1. HfVO4 (P21/c), (001) surface, 5.1 Å film: DFT (r2SCAN) maximum atom-resolved spin moment 0.688 μ_B
2. orthorhombic O4TiV (010) surface (Cmmm, orthorhombic), 9.9 Å film: vdW-DF2 (remark: doubtful: it includes the strain energy of another functional's geometry) specific surface energy 0.57 J m⁻²
3. trigonal AlAsIn2Sb2 (P3m1, trigonal), Sn substituting for Al, 1 in 4: DFT (r2SCAN) a-axis lattice constant 4.487 Å, c-axis length 10.90 Å, average of the 4 shortest interatomic distances from the doping site 2.845 Å, relative change in mean atomic volume 2.318 %
4. ScNiSi (Pnma), Hf substituting for Sc, 12.5% Hf: DFT (PBE) N(E) within ~0.4 eV of EF 0.539 states/eV per atom
5. rhombohedral As5Ga4In3P2 (R3m, rhombohedral), Te substituting for As (site 3 of 5), 20% Te: DFT (r2SCAN) a-axis lattice constant 4.158 Å, c-axis length 72.72 Å, average of the 4 shortest interatomic distances from the doping site 2.782 Å, relative change in mean atomic volume 6.218 %
6. orthorhombic N2NbTi (Pmm2, orthorhombic), Ta substituting for Nb, 1 in 8: DFT (PBE) a-axis lattice constant 2.795 Å, b 2.929 Å, c-axis length 5.080 Å, average of the 6 shortest interatomic distances from the doping site 2.195 Å, relative change in mean atomic volume 0.038 %
7. In2Te5 (I4/m): PET-MAD-S 1.6 (machine-learned potential) ΔHf -0.34 eV/atom [measured: In2Te5 (phase not stated): formation enthalpy = -191.7 kJ/mol]
8. CdZnO2 (R3m), (11-20) surface, 6.9 Å film: hybrid DFT (HSE06) E_vac − E_CBM 4.53 eV
9. monoclinic Ge2MgO4Zn (Pm, monoclinic): DFT-LDA average electron effective mass 0.39 mₑ
10. orthorhombic GeIrNiSi (110) surface (Pmm2, orthorhombic), 6.8 Å film: DFT (r2SCAN) specific surface energy 1.02 J m⁻²
11. B1 CsF: DFT (r2SCAN) atomic volume 27.2 Å³ per atom [measured: volume = 27.11 Å³/atom (diffraction)]
12. monoclinic As5Ga3In3Sb (Cm, monoclinic): optB88-vdW (remark: doubtful: it includes the strain energy of another functional's geometry) ΔE_mix vs. R3m InGaSb2 and R3m InGaAs2 -4.812 meV per atom
13. InAl3Sb4 (Pmm2), neutral Sb vacancy (next to 4 Al), 32-atom cell, from the pure elements: DFT (PBE) (remark: doubtful) energy of formation 3.60 eV
14. α-quartz O2Si (0001) surface (P3221, trigonal), 5.4 Å film: r2SCAN0+D4 E_vac − E_CBM 3.71 eV [measured: O2Si (amorphous): electron affinity = 0.9 eV (300 K, approximate)]
15. orthorhombic AlAsGa2Sb2 (010) surface (Imm2, orthorhombic), 8.5 Å film: LAK E_vac − E_CBM 3.86 eV
16. trigonal Mg2O3Zn (P-3m1, trigonal), neutral antisite Mg on the Zn sublattice, 24-atom cell, from the pure elements: DFT (r2SCAN) (remark: doubtful: it includes the strain energy of another functional's geometry) energy of formation -2.95 eV